First-principles data

Compound  Symmetry  Case  Method  Result  experimental value
orthorhombic Tl2Sb2O(PO4)2  P2_12_12  -  G0W0 with spin-orbit coupling  computed E_g 4.8 eV  -
orthorhombic In2GeS  Pna2_1  -  HSE06  formation enthalpy -0.3 eV atom⁻¹  -
monoclinic BiCrO3  C2/c  -  r2SCAN+U  largest atomic magnetic moment 2.42 Bohr magnetons; volume magnetization μ_0M 0.00 T; min(E_non-FM) − E_FM -25 meV per magnetic atom  ordered moment = 2.55 μB (for Cr, by neutron diffraction), saturation moment per atom = 0.01 μB (in a saturating field, approximate weak net moment of antiferromagnet, below 120 K)
BaLaGaTiO6  F-43m  -  r2SCANh  formation enthalpy -3.2 eV atom⁻¹  -
cubic InPa3N6  Ia-3  -  r2SCANh  cell volume per atom 15 Å3/atom  -
rhombohedral Pb4Hf3TiO12  R3  -  r2SCAN  r2SCAN high-frequency relative permittivity 5.77  -
CaLaO2  Fd-3m  -  r2SCAN  K_0 122 GPa  -
cubic BaSbO3  Fm-3m  (331) face  r2SCAN  specific surface energy 0.5 J m⁻²  -